Calculated properties

Task: estimate the r²SCAN result for the (100) surface plane of CdHg₂Zn₂Se₅ in No. 44 (4.2 Å slab).
Answer: EA 3.84 eV

Q: What does rev-vdW-DF2 give for a neutral Ti-on-Pd antisite in TiPdTe4 in P-3m1 (24-atom cell)?
A: The N(E) within ~0.4 eV of EF is 0.607 states/eV per atom.

Task: estimate the r²SCAN result for the (001) surface of low-temperature orthorhombic NaCN in Pmmn (19.4 Å film).
Answer: IP 7.45 eV

Task: estimate the DD-RSH-CAM result for a palladium-on-titanium substitution in TiS₃ in No. 11 (1 in every 8 substituted).
Answer: calculated largest Eg near the Fermi energy 0.919 eV and calculated energy of the lowest unoccupied state relative to the highest occupied state 0.919 eV
Measurements on undoped TiS3 (P21/m) find a band gap of 0.9 eV (77 K, photocurrent spectroscopy).

Q: What does r²SCAN give for the (101̄0) surface plane of MgIrGe in No. 189 (11.4 Å slab)?
A: The vacuum work function is 4.13 eV.

Q: What does PBEsol+D3(BJ) give for an isolated sheet of AlGeTe₃ in No. 162 (thickness 1 layer)?
A: The IP is 5.18 eV.

Q: What does r2SCAN+SOC give for an antimony-on-germanium substitution (4-fold site) in Ba₂Au₄ZnGe₃ in No. 115 (with 16.7% antimony)?
A: The N(E) within ~0.4 eV of EF is 0.428 states/eV per atom.

Q: What does SevenNet-0 (machine-learned potential) give for the (112̄0) surface plane of In₂GaN₃ in No. 164 (9.6 Å slab) (remark: doubtful: the cells may differ in a second way, such as a distortion that only some of them made, so their differences needn't come from the stated change)?
A: The surface energy σ is 0.93 J m-2.

Q: What does HSE give for the (010) surface plane of RaS₂ in No. 15 (7.2 Å slab)?
A: The IP is 3.96 eV.

Task: estimate the GGA-PBEsol result for a slab cut parallel to the (001) plane of ScTiSi (thickness ≈ 7 Å, indices referred to the ordered cell, Y substituted for the outermost Sc).
Answer: N(E) within ~0.2 eV of EF 0.773 states/eV per atom

Q: What does PET-MAD-S 1.6 (machine-learned potential) give for Ti₄InSnC₂ in No. 187?
A: The elastic stiffness constant C44 is 91.04 GPa, the Poisson's ratio from the Hill-averaged bulk and shear moduli is 0.205, the longitudinal sound velocity vl (polycrystalline) is 6.229 km s⁻¹, the transverse sound velocity vt of the polycrystalline aggregate is 3.792 km s⁻¹ and the Debye characteristic temperature from elastic data is 505.9 K.

Task: estimate the HSE result for the (100) surface plane of BaSrW₂O₈ in No. 119 (3.9 Å slab).
Answer: EA 2.03 eV

Task: estimate the GGA-PBEsol result for Nb₄AuZnC₂ in No. 187.
Answer: N(E) within ~0.4 eV of EF 0.477 states/eV per atom

Q: What does rev-vdW-DF2 give for a platinum-on-nickel substitution (site 2 of 3) in Pd₃Ni₃GeSi₅ in No. 99 (1 in every 12 substituted)?
A: The N(E) within ~0.4 eV of EF is 0.310 states/eV per atom.

Task: estimate the r²SCAN result for the (100) surface of CoSn4 in P4/nbm (12.4 Å film).
Answer: nearest-neighbor distance averaged over all atoms 2.540 Å, film thickness (nucleus to nucleus) 11.73 Å and shortest interatomic distance 2.463 Å

Task: estimate the r2SCAN+SOC result for a magnesium-on-calcium substitution in BaCaAg₂Zn₂ in No. 12 (1 in every 4 substituted) (remark: doubtful: it includes the strain energy of another functional's geometry).
Answer: substitution energy 0.41 eV

Q: What does HLE17 give for a neutral carbon-on-aluminum antisite defect in WAlC₂ in No. 156 (36-atom supercell)?
A: The N(E) within ~0.4 eV of EF is 0.367 states/eV per atom.

Task: estimate the GGA-PBEsol result for the (001) surface plane of Ca₂MnN₃ in No. 2 (5.8 Å slab).
Answer: magnetization M 0.17 Bohr magnetons per atom

Q: What does GGA-PBEsol give for a neutral molybdenum-on-nickel antisite defect (site 2 of 2) in MoPtNi₂ in No. 62 (pure-element reservoirs, 32-atom supercell)?
A: The energy of formation is 0.58 eV.

Task: estimate the r²SCAN result for the (100) surface plane of ordered Cd₀.₂₅Zn₀.₇₅S in No. 31 (9.6 Å slab).
Answer: surface energy σ 0.46 J m-2

Q: What does r²SCAN give for an antimony-on-tellurium substitution in Cd₂HgSeTe₂ in No. 5 (1 in every 8 substituted)?
A: The substitution energy is 1.32 eV.

Task: estimate the GGA-PBEsol result for a slab cut parallel to the (100) plane of ScAuAg (~9 Å thick, outermost Ag replaced by Pd).
Answer: N(E) within ~0.2 eV of EF 0.713 states/eV per atom

Q: What does r²SCAN give for a lithium-on-gallium substitution in ordered SrGa₀.₅Al₃.₅ in No. 115 (1 in every 4 substituted)?
A: The N(E) within ~0.4 eV of EF is 0.236 states/eV per atom.

Q: What does r²SCAN give for Sb substituting for S (site 2 of 3) in Mg2Cd3S3Te2 in Cm (1 in 9)?
A: The substitution energy is 2.42 eV.

Task: estimate the r²SCAN result for the (100) surface plane of Hf₂Rh₂In in No. 127 (3.8 Å slab) (remark: doubtful).
Answer: N(E) within ~0.2 eV of EF 0.729 states/eV per atom

Q: What does r²SCAN give for a neutral germanium-on-nickel antisite defect (site 4 of 4) in Ni₉Ge₂As in No. 123 (48-atom supercell)?
A: The mean outward displacement of first-shell atoms from the defect site is 0.028 Å and the maximum change in position of a host atom is 0.194 Å.

Q: What does GGA-PBEsol give for the (001) surface plane of SrAg₂Te₂ in No. 15 (13.5 Å slab)?
A: The calculated electronic band gap is 0.85 eV.

Q: What does GGA-PBEsol give for the (110) surface plane of SrFeN₂ in No. 14 (8.8 Å slab)?
A: The N(E) within ~0.2 eV of EF is 0.628 states/eV per atom.

Q: What does r2SCAN+D3(BJ) give for neutral interstitial chlorine in CsCdVCl₆ in No. 149 (27-atom supercell)?
A: The calculated largest Eg near the Fermi energy is 0.716 eV and the calculated energy of the lowest unoccupied state relative to the highest occupied state is 0.116 eV.

Task: estimate the HSE result for a tin-on-boron substitution in CuBS₂ in No. 122 (1 in every 8 substituted) (remark: doubtful: it includes the strain energy of another functional's geometry).
Answer: substitution energy 2.63 eV

Q: What does GGA-PBEsol give for a nitrogen-on-oxygen substitution in KBaTa₂O₆ in No. 139 (1 in every 18 substituted)?
A: The substitution energy is 2.84 eV.

Task: estimate the HSE result for the (110) surface plane of Y₃Cu₄Si₂ in No. 12 (7.6 Å slab).
Answer: vacuum work function 3.90 eV